Computed values

Calculations on ordered Ga0.5Al0.5As0.75Sb0.25 [C2] (-3% biaxial strain in the (001) plane) with HISS yield a calculated bandgap of 1.69 eV.
With HSE12s, we obtain for P4SnTl2Zn [I-42m] a calculated bandgap of 0.68 eV.
Calculations on AsBi2Ga3 [I-4m2] with optB88-vdW yield a calculated bandgap of 0.00 eV.
With HSE06, we obtain for tialite (aluminum titanate) (-2.4% uniaxial strain along [010]) a calculated bandgap of 4.71 eV.
Calculations on Ag3NaSe4Zr [P-43m] (+1% biaxial strain in the (111) plane) with HSE06 yield a calculated bandgap of 2.16 eV.
With optB88-vdW, we obtain for Co4Cu3Ti [I4/mmm] a calculated bandgap of 0.00 eV.
Calculations on AuInZr [P-6m2] with r2SCAN yield a calculated bandgap of 0.00 eV.
With HSE12s, we obtain for LaAuGa2 [R-3m] a calculated bandgap of 0.00 eV.
With DSH+SOC, we obtain for CdHgSe6Zn4 [P3m1] a calculated bandgap of 1.42 eV.
With r2SCAN+SOC, we obtain for Ag2PdY3 [P-3m1] (on the lattice of Y3PdZn2) a calculated bandgap of 0.00 eV.
Experimentally, unstrained GaN (2H, P63mc) has a band gap of 3.44 eV (direct). Calculations on gallium nitride [R3m] (-1.6% biaxial strain in the (0001) plane) with HSE06 yield a calculated bandgap of 3.18 eV.
As measured, Mg3NSb (Pm-3m) has a smallest direct gap of 1.3 eV (film, 295 K, optical absorption onset). With PBEsol, we obtain for cubic antiperovskite Mg3NSb (on the lattice of Mg3NBi) a calculated bandgap of 0.68 eV.
With evGW@r2SCAN, we obtain for ordered In0.5Al2.5N2As [R3] a calculated bandgap of 2.14 eV.
Calculations on Y2HfP3 [I4/mmm] with rSCAN yield a calculated bandgap of 0.00 eV.
With optB88-vdW, we obtain for Au4V [I4/mmm] (+3% biaxial strain in the (001) plane) a calculated bandgap of 0.00 eV.
With vdW-DF3-opt1, we obtain for Mo3S2Se6Ti [P3m1] a calculated bandgap of 0.00 eV.
Calculations on ordered Ba0.5Ca0.5Te [R3m] (on the lattice of BaSrTe2) with HSE06 yield a calculated bandgap of 2.47 eV.
Calculations on Pb3STe2 [P-3m1] with LDA yield a calculated bandgap of 0.60 eV.
With HSE03, we obtain for Ge2Si2TiW [F222] a calculated bandgap of 0.00 eV.
With HSE06, we obtain for Mg3SSe2 [Immm] (+1% biaxial strain in the (001) plane) a calculated bandgap of 2.91 eV.
With OFR2, we obtain for C3Mo2Nb3Ta [P3m1] a calculated bandgap of 0.00 eV.
Calculations on Au2O4Sr [I4_1/a] with HISS+SOC yield a calculated bandgap of 4.15 eV.
With HSE06, we obtain for Cl5Fr2OW [I4mm] (+3% biaxial strain in the (001) plane) a calculated bandgap of 0.00 eV.
Measurements on LaVO4 (P21/c) find an optical gap of 3.4 eV (roughly, from a Tauc plot that assumes an indirect gap, at room temperature, by diffuse reflectance, on a polycrystal). Calculations on zircon-type lanthanum vanadate with r2SCAN yield a calculated bandgap of 3.41 eV.